Computed values

GGA-PBEsol predicts that gamma-P3N5 [Imm2] has a lattice constant a of 2.618 Å, a lattice constant b of 12.91 Å, a lattice constant c of 4.410 Å, a density of 3.630 g/cm³, a mean distance to the nearest neighbour of 1.667 Å and a shortest distance from N to its first shell of neighbours of 1.581 Å. In the lab, it shows a = 2.613, b = 12.872, c = 4.4 Å (diffraction, on the paper's own axes) and a density of 3.65 g/cm³ (γ).

GGA-PBEsol predicts that ZrPbO₃ [Amm2] (+0.75% uniaxial strain along [010]) has a lattice constant a of 4.110 Å, a lattice constant b of 5.907 Å, a lattice constant c of 5.977 Å, a density of 7.928 g/cm³, a mean distance to the nearest neighbour of 2.097 Å and a shortest distance from Pb to its first shell of neighbours of 2.352 Å. Measurements on ZrPbO3 (Amm2) find a = 4.134, b = 5.89, c = 5.897 Å (diffraction, on the paper's own axes). Measurements on unstrained ZrPbO3 (Pbam) find a density of 8.3 g/cm³.

GGA-PBE predicts that ordered Sn₀.₇₅Si₀.₂₅O₂ [Cmmm] has a lattice constant a of 6.595 Å, a lattice constant b of 6.614 Å, a lattice constant c of 6.214 Å, a density of 6.275 g/cm³, a mean distance to the nearest neighbour of 1.929 Å and a shortest distance from O to its first shell of neighbours of 1.841 Å.

GGA-PBEsol gives Ni₂Ir₂SiGe [P3m1] (at 2.5 GPa) a lattice constant a of 4.043 Å, a lattice constant c of 5.298 Å, a density of 13.34 g/cm³, a mean distance to the nearest neighbour of 2.427 Å and a mean distance from the Ir site to its first shell of neighbours of 2.647 Å.